## ZnBaAsF [P4/nmm]
DFT-r2SCAN results
bulk modulus: 55 GPa
measured: bulk modulus 56 GPa (powder, synchrotron XRD in a diamond anvil cell to 17.5 GPa)

## In2Te [P-3m1]
DFT-r2SCAN results
bulk modulus: 27 GPa

## Hf6In2N [P-3m1]
DFT-r2SCAN results
bulk modulus: 128 GPa

## Cd4Te3S [R3m]
DFT-r2SCAN results
bulk modulus: 43 GPa

## RuMnAs [P-62m]
DFT-r2SCAN results
bulk modulus: 172 GPa

## TiNa4O4 [P-1]
DFT-r2SCAN results
bulk modulus: 58 GPa

## NiLiBO3 [C2/c]
r²SCAN+U results
bulk modulus: 107 GPa

## WTa [Imma]
DFT-r2SCAN results
bulk modulus: 254 GPa

## TiNiLa2O6 [P21/m]
r²SCAN+U results
bulk modulus: 164 GPa

## PdMnBi2O6 [C2/c]
r²SCAN+U results
bulk modulus: 128 GPa

## Li2In2SiS6 [Cc]
r²SCAN+rVV10 results
bulk modulus: 33 GPa

## Zr2HfC [R-3m]
DFT-r2SCAN results
bulk modulus: 127 GPa

## Ta8Ti [I4/mmm]
DFT-PBEsol results
bulk modulus: 197 GPa

## Sc2Ba2O5 [Ima2]
DFT-r2SCAN results
bulk modulus: 108 GPa

## Ga3BO6 [Pnma]
DFT-r2SCAN results
bulk modulus: 213 GPa

## ZnCaOS [P63mc]
DFT-r2SCAN results
bulk modulus: 78 GPa